crystal; symmetry; case; theory; remark; result; experiment
MnFe2Co; #12; -2.4% [100] uniaxial strain; GGA-PBE; -; "lattice constant a 8.320 Å; lattice constant b 4.016 Å; lattice constant c 5.722 Å; density 8.302 g/cm³; mean distance to the nearest neighbour 2.410 Å; shortest distance from Mn to its first shell of neighbours 2.406 Å"; -
Y3GaO6; #36; +1% [001] uniaxial strain; GGA-PBEsol; -; calculated band gap 3.77 eV; unstrained Y3GaO6 (Cmc21): band gap 5.49 eV (powder, UV-visible absorption)
ordered Cd0.5Zn0.5Te; #115; -3% biaxial (001) strain at constant perpendicular cell length; GGA-PBE; without LO-TO splitting; top optical phonon 178 cm⁻¹; -
ordered SrZr0.5Ti0.5O3; #38; -; PBEsol0; -; calculated band gap 5.11 eV; -
AgInBi; #44; -; WC; -; "density of states within about 0.2 eV of the Fermi level 0.432 states/eV per atom; mean Fermi velocity 9.205 10⁵ m/s"; -
MgZn4S4Se; R3m; -0.75% biaxial strain in the (10-10) plane; GGA-PBEsol; -; volume 20.3 Å³ per atom; -
W4Se7S; Cm; -; GFN1-xTB (tight binding); -; hole mass (harmonic mean over directions) 0.791 m_e; -
cubic K2SnBr6; #225; ε_biax = +0.75% in the (001) plane; GGA-PBEsol; -; volume 32.5 Å³ per atom; -
Y2GaSn2Bi; #38; -; PET-OMAD-S (machine-learned potential); -; lowest optical phonon at the zone centre (negative if imaginary) 34.96 cm⁻¹; -
Mn3Pb2O9; #9; -; PBE+U; -; net moment 0.50 μB per atom; -
Ni3Zn3Sn2; #25; -; GGA-PBE; -; longest distance from Ni to its first shell of neighbours 3.237 Å; -
NbS2Cl2; #12; -2.4% [001] uniaxial strain; PBE+D3(BJ); -; calculated band gap 1.34 eV; unstrained NbS2Cl2 (C2/m): band gap 1.89 eV (single crystal, 298 K, indirect, optical absorption)
Zn7S4Se3; R3m; +2.4% biaxial strain in the (0001) plane; Stillinger-Weber (force field); -; volume 21.6 Å³ per atom; -
CdS; #186; +1% biaxial (10-10) strain at constant perpendicular cell length; GLLB-SC; -; hole mass (harmonic mean over directions) 0.408 m_e; unstrained CdS (phase not stated): hole mass 0.8 m_e (weighted average)
beta-Ge3N4; P63/m; +1.2% biaxial strain in the (0001) plane; PW91; -; mean electron mass 0.23 electron masses; -
ZnHgH3F; Amm2; -; r2SCAN meta-GGA; -; calculated smallest direct gap 2.164 eV; -
Sb; Pm-3m; at 1.5 GPa; DFT-LDA; -; volume 27.8 Å³ per atom; Sb (Pm-3m) at ambient pressure: volume 31.55 Å³/atom (diffraction)
rhombohedral LaGaO3; R-3c; -0.75% biaxial strain in the (0001) plane; GGA-PBEsol; -; lowest optical phonon at the zone centre (negative if imaginary) -47.63 cm⁻¹; -
TiSi3C4; #156; -; DFT-LDA; -; mean electron mass 0.42 electron masses; -
CuPt-ordered InAs0.5Sb0.5; -; ε_biax = -1.6% in the (11-20) plane; GGA-PBEsol; -; "energy relative to the unstrained cell 4.603 meV/atom; mean in-plane stress, positive in tension -1.480 GPa"; -
Si3Ge2C3; Cmm2; -; GFN1-xTB (tight binding); -; volume 14.3 Å³ per atom; -
TiTaSiGe; #25; -; DFT-LDA; -; density of states within about 0.2 eV of the Fermi level 0.550 states/eV per atom; -
ordered Ge2.5Si0.5N4; #6; -; rev-vdW-DF2; doubtful: it includes the strain energy of another functional's geometry; energy of formation -0.26 eV per atom; -
Al4N3P; #6; -; GGA-PBE; -; "hole mass (harmonic mean over directions) 0.401 m_e; shear modulus (Hill average) 83.21 GPa; Young's modulus (Hill average) 210.0 GPa"; -